DFT results

r2SCAN with HSE06 band edges predicts that interstitial Mo in Y6MoO12 in R-3 (in the growth that favours it most) (remark: further charges may be stable) has a midgap formation energy of -1.06 eV.

DFT-r2SCAN predicts that the 197Au Mössbauer spectrum of BaAgAu2 in R-3m has a quadrupole splitting ΔEQ of Au of 2.23 mm/s, an electric field gradient Vzz at Au of 21.0 ×10²¹ V/m² and an EFG asymmetry parameter η at the Au site of 0.00.

r2SCAN + SOC gives Fe3YSi2 in No. 194 a magnetocrystalline anisotropy constant of -0.61 MJ/m³ and a magnetocrystalline anisotropy (MCA) of -0.11 meV per magnetic atom.

r2SCAN+rVV10 shifted to the HSE06 gap gives KAg2CeCl8 in P-1 a direct absorption coefficient at 589 nm of 12 per μm.

r2SCAN+rVV10 gives HgAg2SiTe2Se2 in No. 5 an rms atomic displacement of silver per Cartesian direction at 298 K of 0.223 Å, an rms atomic displacement of mercury per Cartesian direction at 298 K of 0.208 Å, an rms atomic displacement of silicon per Cartesian direction at 298 K of 0.116 Å, an rms atomic displacement of tellurium per Cartesian direction at 298 K of 0.155 Å and an rms atomic displacement of selenium per Cartesian direction at 298 K of 0.144 Å.

r2SCAN+rVV10 gives C11H10AuCl4N in No. 2 an absolute value of the nuclear quadrupole coupling constant of gold of 38.0 MHz and a max. NQR freq. (Au) of 21.6 MHz.

DFT-r2SCAN predicts that Ga4Mg2Ba3 in No. 12 has a bare plasma frequency ωpl of 2.22 eV, an rms electron group velocity at EF of 3.52 ×10⁵ m/s, a bulk resistivity × electron mean free path of 38.2 ×10⁻¹⁶ Ω m², a lowest free-carrier plasma energy of 1.66 eV, a Drude plasma energy (maximum over directions) of 2.56 eV and a resistivity–mean free path product along the best axis of 25.7 ×10⁻¹⁶ Ω m².

r2SCAN with HSE06 band edges gives a film of IrSi on AlGaN2(0001) (remark: this method failed its lab check) a Schottky barrier Φn of 0.83 eV.

DFT-r2SCAN gives Au4PdMn in No. 12 an EFG asymmetry parameter η at the Mn site of 0.18.

DFT-r2SCAN predicts that AuGeS in No. 38 has an electric field gradient Vzz at Au of 24.9 ×10²¹ V/m², an EFG asymmetry parameter η at the Au site of 0.03, an absolute value of the nuclear quadrupole coupling constant of gold of 330 MHz and a max. NQR freq. (Au) of 165 MHz.

r2SCAN+rVV10 predicts that PdHg2Rb2Cl8 in No. 12 has an electric field gradient Vzz at Hg of -49.5 ×10²¹ V/m² and an EFG asymmetry parameter η at the Hg site of 0.32.

r2SCAN with HSE06 band edges gives Nd on the Li site in Mo4Nd2TlLiO16 in No. 15 (defect formation energy minimized over growth conditions) (remark: further charges may be stable) a charge-state 0 formation energy (EF at the VB maximum) of 1.98 eV.

r2SCAN + SOC gives Ru2MgO6 in No. 136 a μ_orb of Ru (spins ∥ c) of -0.013 Bohr magnetons and an orbital moment μL of Ru for spins parallel to the a axis of -0.011 Bohr magnetons.

DFT-r2SCAN gives Ti3PdPtIn3 in P-6 an electric field gradient Vzz at Pt of 10.1 ×10²¹ V/m² and an EFG asymmetry parameter η at the Pt site of 0.01.

DFT-r2SCAN predicts that CrTeSe in No. 11 has a magnetic ordering (Curie) temperature of 306 K, a mean-field transition temperature TMF of 485 K, a Weiss temperature θW of 485 K, a spin-wave stiffness constant D of 165 meV Å² and an exchange stiffness constant Aex of 2.4 pJ/m.

HSE06 + SOC gives electrons in La(H2PO2)3 in P-1 a S at carrier concentration 1e+18 cm⁻³ and T = 600 K of -752 uV/K, a S at carrier concentration 1e+19 cm⁻³ and T = 600 K of -554 uV/K, a S at carrier concentration 1e+20 cm⁻³ and T = 600 K of -356 uV/K and a S at carrier concentration 1e+21 cm⁻³ and T = 600 K of -159 uV/K.

DFT-r2SCAN gives MgIr2Al3 in Cmmm an electric field gradient Vzz at Ir of -19.1 ×10²¹ V/m² and an EFG asymmetry parameter η at the Ir site of 0.24.

r2SCAN+rVV10 predicts that AuZnTe2 in No. 122 has an electric field gradient Vzz at Au of 2.15 ×10²¹ V/m² and an EFG asymmetry parameter η at the Au site of 0.00.

r2SCAN+rVV10 gives NpTl2NaTe4 in No. 10 a DOS at EF of 0.39 per eV per atom.

DFT-r2SCAN predicts that FeCoTe4 in No. 14 has a formation energy from the elements of -0.08 eV per atom.

HSE06 + SOC gives Sn3Rh9Y3Si2 in No. 189 an intrinsic thermopower at 300 K with a scattering rate proportional to the density of states of 0 uV/K, an intrinsic thermopower at 600 K with a scattering rate proportional to the density of states of 1 uV/K and an intrinsic thermopower at 900 K with a scattering rate proportional to the density of states of 2 uV/K.

revTPSS predicts that pyrite-type PtSb2 in Pa-3 has a lattice parameter a of 6.461 Å. In experiments on it, a = 6.43 Å (powder X-ray diffraction with silicon standard).

r2SCAN shifted to the HSE06 gap gives PuAcN2Br in No. 11 a direct absorption coefficient at 589 nm of 21 per μm.

DFT-r2SCAN gives SrGeN in P4/nmm a light transmittance τv of a 10 nm layer of 58 %.

r2SCAN + SOC predicts that holes in Zr3AlC2 MAX phase in P63/mmc (remark: The undoped crystal's own electrons and holes change the coefficient by 10 μV/K or more up to 10²¹ per cm³ at 300 K, up to 10²¹ at 600 K and up to 10²¹ at 900 K, and the second set's often at heavier doping and lower temperature too. Those values hang on the overlap, and on giving electrons and holes the same relaxation time. r2SCAN can close a real gap. HSE06 gives these bands no gap) has a largest ratio of power factor to scattering time at 300 K of 1.6 ×10¹⁰ W/(m K² s), a largest ratio of power factor to scattering time at 600 K of 4.4 ×10¹⁰ W/(m K² s) and a largest ratio of power factor to scattering time at 900 K of 6.0 ×10¹⁰ W/(m K² s).

r2SCAN+rVV10 gives HgCu2SiTe2Se2 in No. 42 an rms displacement of Se along the a axis at 298 K of 0.109 Å, a √⟨u_b²⟩ of Se at 298 K of 0.108 Å and a u_rms of Se along c at 298 K of 0.117 Å.

DFT-r2SCAN predicts that Cu2CdSnSe2S2 in Fmm2 has an rms displacement of S along the a axis at 298 K of 0.108 Å, a √⟨u_b²⟩ of S at 298 K of 0.104 Å and a u_rms of S along c at 298 K of 0.105 Å.

DFT-r2SCAN predicts that Na2Mg(SeO4)2·2H2O in No. 2 (temp. 300 K) has a Λ_median of heat-carrying phonons of 8.8 nm.

r2SCAN + SOC gives Co3Ru in P63/mmc a magnetocrystalline anisotropy constant of -0.77 MJ/m³ and a magnetocrystalline anisotropy (MCA) of -0.056 meV per magnetic atom.

DFT-r2SCAN predicts that Ba5NbN4F2 in Amm2 has a valence-band separation Ev1 − Ev2 within the VBM spin channel of 1.50 eV.

r2SCAN + SOC gives Co2FeHf2 in No. 71 a Hf orbital moment for magnetization along the b axis of 0.002 Bohr magnetons and a μ_orb of Hf (spins ∥ c) of -0.019 Bohr magnetons.

DFT-r2SCAN predicts that ZnP4 (zinc tetraphosphide) in No. 14 has a ΔE_hull of 57 meV/atom.